Calculated properties

r²SCAN gives S on the P site (site 2 of 3) in ordered Ta₀.₅Nb₀.₅Mo₂P₃ [Cm] (1 out of 12) a cell parameter a of 11.31 Å, a b-axis length of 6.445 Å, a lattice constant c of 5.661 Å, a mean dopant-site bond length (CN = 6) of 2.486 Å and a ΔV_atom/V_atom of -0.039 %.

In the lab, CaC2 (P-1) shows a volume of 16.32 Å³/atom (diffraction). SevenNet-l3i5 (machine-learned potential) predicts that CaC₂ [Cmcm] has a volume per atom of 13.1 Å³ per atom.

GGA-PBEsol gives the (10-10) surface of Cd3Hg3S3TeSe2 [P31m] (19.3 Å film) an EA of 5.02 eV.

WC predicts that WGeSi (100) [I4mm] (slab thickness = 9.9 Å) has a density of electronic states g(E) within roughly 0.2 eV on either side of the Fermi level of 0.581 states/eV per atom.